At the r²SCAN level, Mg5ZnO6 (P-3m1) (at 10 GPa) shows a lattice constant a of 2.926 Å, a lattice constant c of 14.33 Å, a density of 4.421 g/cm³, a mean distance to the nearest neighbour of 2.063 Å, a shortest distance from O to its first shell of neighbours of 2.051 Å and a longest distance from O to its first shell of neighbours of 2.101 Å.

According to r2SCAN+rVV10, rhombohedral SnTe (tin telluride) (R-3m) (ε_biax = +0.75% in the (0001) plane) has a lattice constant a of 4.330 Å, a lattice constant c of 24.95 Å, a density of 6.059 g/cm³, a mean distance to the nearest neighbour of 2.943 Å, a shortest distance from Sn to its first shell of neighbours of 2.943 Å and a longest distance from Sn to its first shell of neighbours of 2.943 Å. Experimentally, unstrained SnTe (β, cubic, Fm-3m) has a density of 6.445 g/cm³.

At the GGA-PBEsol level, hexagonal MoRu3 intermetallic (P6_3/mmc) shows a lattice constant a of 5.433 Å, a lattice constant c of 4.311 Å, a density of 12.03 g/cm³ and a mean distance to the nearest neighbour of 2.665 Å.

According to HSE, hexagonal ScAl2N3 (scandium aluminum nitride) (P-6m2) (+1.5% [1-100] uniaxial strain) has a lattice constant a of 3.501 Å, a lattice constant c of 12.66 Å, a density of 3.523 g/cm³, a mean distance to the nearest neighbour of 1.989 Å, a shortest distance from Al to its first shell of neighbours of 1.959 Å and a longest distance from Al to its first shell of neighbours of 2.178 Å.

At the GGA-PBEsol level, tetragonal BaAg2Sn2 intermetallic (I4/mmm) shows a lattice constant a of 4.783 Å, a lattice constant c of 11.37 Å, a density of 7.541 g/cm³, a mean distance to the nearest neighbour of 2.955 Å, a shortest distance from Sn to its first shell of neighbours of 2.775 Å and a longest distance from Sn to its first shell of neighbours of 2.867 Å. In experiments on it, a = 4.81, c = 11.35 Å (ThCr2Si2 type, X-ray diffraction) and the density is 7.47 g/cm³ (ThCr2Si2 type, X-ray density, X-ray diffraction).

At the HSE level, orthorhombic Cs2Ni3Se4 (cesium nickel selenide) (Fmmm) shows a lattice constant a of 6.213 Å, a lattice constant b of 10.56 Å, a lattice constant c of 15.23 Å, a density of 5.037 g/cm³ and a mean distance to the nearest neighbour of 2.618 Å.

According to r²SCAN, InSn (P-6m2) has a lattice constant a of 3.322 Å, a lattice constant c of 5.590 Å, a density of 7.261 g/cm³ and a mean distance to the nearest neighbour of 3.322 Å.

According to r²SCAN, Mg3ZnO4 (Pmm2) (at 4 GPa) has a lattice constant a of 3.451 Å, a lattice constant b of 4.184 Å, a lattice constant c of 5.964 Å, a density of 3.901 g/cm³, a mean distance to the nearest neighbour of 1.985 Å and a shortest distance from Mg to its first shell of neighbours of 1.975 Å.

According to HSE, hexagonal BaMgOPo (P6_3mc) (ε_biax = +1% in the (0001) plane) has a lattice constant a of 4.493 Å, a lattice constant c of 13.20 Å, a density of 5.564 g/cm³, a mean distance to the nearest neighbour of 2.336 Å, a shortest distance from O to its first shell of neighbours of 1.890 Å and a longest distance from O to its first shell of neighbours of 1.890 Å.

According to r²SCAN, tetragonal V2NiSi (vanadium nickel silicide) (P4/mmm) has a lattice constant a of 3.490 Å, a lattice constant c of 3.948 Å, a density of 6.517 g/cm³ and a mean distance to the nearest neighbour of 2.468 Å.

At the r2SCAN+rVV10 level, monoclinic CHgN2 (P2_1/c) shows a lattice constant a of 5.484 Å, a lattice constant b of 6.995 Å, a lattice constant c of 6.722 Å, a density of 6.653 g/cm³, a mean distance to the nearest neighbour of 1.435 Å and a β of the conventional cell of 111.3 °. In the lab, it shows a = 5.552 Å (diffraction by Liu et al., on the paper's own axes).

According to r²SCAN, beta-cristobalite-type GeO2 (I-42d) has a lattice constant a of 5.057 Å, a lattice constant c of 7.534 Å and a density of 3.607 g/cm³. Experiment gives GeO2 (amorphous, vitreous) a density of 3.637 g/cm³ (298 K).

At the r²SCAN level, monoclinic RbNaMgO2 (rubidium sodium magnesium oxide) (C2/c) (under 5 GPa pressure) shows a lattice constant a of 6.570 Å, a lattice constant b of 9.834 Å, a lattice constant c of 5.388 Å, a density of 3.724 g/cm³, a mean distance to the nearest neighbour of 2.184 Å and a shortest distance from Mg to its first shell of neighbours of 1.947 Å.

According to r²SCAN, tetragonal HfO3Sr (ε_biax = -0.75% in the (110) plane) has a lattice constant a of 5.733 Å, a lattice constant c of 8.232 Å, a density of 7.712 g/cm³, a mean distance to the nearest neighbour of 2.172 Å, a shortest distance from O to its first shell of neighbours of 2.058 Å and a longest distance from O to its first shell of neighbours of 2.084 Å. As measured, unstrained HfO3Sr (perovskite) has a density of 7.74 g/cm³ (from unit-cell volume).

At the r²SCAN level, tetragonal CaCs2F2H2 (I4/mmm) (under 2 GPa pressure) shows a lattice constant a of 4.459 Å, a lattice constant c of 14.85 Å, a density of 3.891 g/cm³, a mean distance to the nearest neighbour of 2.451 Å, a shortest distance from Ca to its first shell of neighbours of 2.230 Å and a longest distance from Ca to its first shell of neighbours of 2.261 Å.

According to HSE, RaS2 (C2/c) has a lattice constant a of 9.501 Å, a lattice constant b of 4.909 Å, a lattice constant c of 9.333 Å, a density of 5.015 g/cm³, a mean distance to the nearest neighbour of 2.490 Å and a β of the conventional cell of 118.0 °.

According to r²SCAN, monoclinic CdCu2PbS2Se2 (C2) has a lattice constant a of 12.76 Å, a lattice constant b of 5.760 Å, a lattice constant c of 5.779 Å, a density of 5.860 g/cm³, a mean distance to the nearest neighbour of 2.397 Å and a β of the conventional cell of 116.8 °.

According to r²SCAN, monoclinic Ga2HgS2Se2 (C2) has a lattice constant a of 7.962 Å, a lattice constant b of 10.53 Å, a lattice constant c of 5.654 Å, a density of 5.444 g/cm³, a mean distance to the nearest neighbour of 2.369 Å and a β of the conventional cell of 133.7 °.

According to r²SCAN, In2Ga5P4As3 (Cm) has a lattice constant a of 17.51 Å, a lattice constant b of 4.001 Å, a lattice constant c of 9.809 Å, a density of 4.830 g/cm³, a mean distance to the nearest neighbour of 2.412 Å and a β of the conventional cell of 111.9 °.

At the r2SCAN+rVV10 level, monoclinic Ge2S2Se4Te (C2) (-1% [010] uniaxial strain) shows a lattice constant a of 6.333 Å, a lattice constant b of 10.90 Å, a lattice constant c of 6.232 Å, a density of 5.042 g/cm³, a mean distance to the nearest neighbour of 2.507 Å and a shortest distance from Se to its first shell of neighbours of 2.549 Å.

At the r²SCAN level, trigonal Nb2Os intermetallic (P-3m1) shows a lattice constant a of 4.537 Å, a lattice constant c of 5.548 Å, a density of 12.63 g/cm³ and a mean distance to the nearest neighbour of 2.764 Å.

At the r²SCAN level, tetragonal CGeSi2 (P-4m2) shows a lattice constant a of 3.485 Å, a lattice constant c of 9.932 Å, a density of 3.876 g/cm³ and a mean distance to the nearest neighbour of 2.109 Å.

According to r²SCAN, trigonal KAgHfF6 (potassium silver hafnium fluoride) (P312) has a lattice constant a of 6.042 Å, a density of 4.427 g/cm³ and a mean distance to the nearest neighbour of 2.133 Å.

At the r²SCAN level, Ba2InSbO6 (Fm-3m) shows a lattice constant a of 8.291 Å, a density of 7.077 g/cm³ and a mean distance to the nearest neighbour of 2.195 Å. In the lab, Ba2InSbO6 (Fm-3m) shows a = 8.269 Å (cubic, doubled perovskite cell). In the lab, Ba2InSbO6 (tetragonal) shows a density of 7.33 g/cm³.

According to GGA-PBEsol, hexagonal CrIr5 intermetallic (P-62m) has a lattice constant a of 4.685 Å, a lattice constant c of 4.295 Å, a density of 20.61 g/cm³ and a mean distance to the nearest neighbour of 2.649 Å.

According to r²SCAN, rhombohedral GeN2Zn (R3m) has a lattice constant a of 3.179 Å, a lattice constant c of 15.81 Å, a density of 5.977 g/cm³ and a mean distance to the nearest neighbour of 1.869 Å.

According to r²SCAN, BeZnS2 (R3m) (+1.6% biaxial strain in the (0001) plane) has a lattice constant a of 3.688 Å, a lattice constant c of 17.73 Å, a density of 3.304 g/cm³, a mean distance to the nearest neighbour of 2.174 Å, a shortest distance from Zn to its first shell of neighbours of 2.298 Å and a longest distance from Zn to its first shell of neighbours of 2.321 Å.

At the r²SCAN level, YScIn2N4 (I-4m2) (+3% biaxial strain in the (001) plane) shows a lattice constant a of 4.875 Å, a lattice constant c of 9.030 Å, a density of 6.493 g/cm³, a mean distance to the nearest neighbour of 2.231 Å, a shortest distance from N to its first shell of neighbours of 2.204 Å and a longest distance from N to its first shell of neighbours of 2.438 Å.

According to GGA-PBEsol, tetragonal SrMnGe (strontium manganese germanide) (P4/nmm) has a lattice constant a of 3.971 Å, a lattice constant c of 9.037 Å, a density of 5.014 g/cm³, a mean distance to the nearest neighbour of 2.663 Å, a shortest distance from Ge to its first shell of neighbours of 2.420 Å and a longest distance from Ge to its first shell of neighbours of 2.420 Å. When SrMnGe (P4/nmm) is measured, a = 4.398, c = 7.518 Å (diffraction).

According to HSE, trigonal LaZrBiO6 (lanthanum zirconium bismuth oxide) (P312) has a lattice constant a of 5.520 Å, a lattice constant c of 5.156 Å, a density of 6.531 g/cm³ and a mean distance to the nearest neighbour of 2.133 Å.

According to r²SCAN, orthorhombic RbBa2TaO5 (rubidium barium tantalum oxide) (Immm) (ε_biax = +1.6% in the (010) plane) has a lattice constant a of 4.125 Å, a lattice constant b of 6.452 Å, a lattice constant c of 12.27 Å, a density of 6.316 g/cm³, a mean distance to the nearest neighbour of 2.290 Å and a shortest distance from Ba to its first shell of neighbours of 2.684 Å.

At the r²SCAN level, tetragonal YPd2Ge2 (yttrium palladium germanide) (I4/mmm) shows a lattice constant a of 4.242 Å, a lattice constant c of 10.12 Å, a density of 8.154 g/cm³ and a mean distance to the nearest neighbour of 2.615 Å.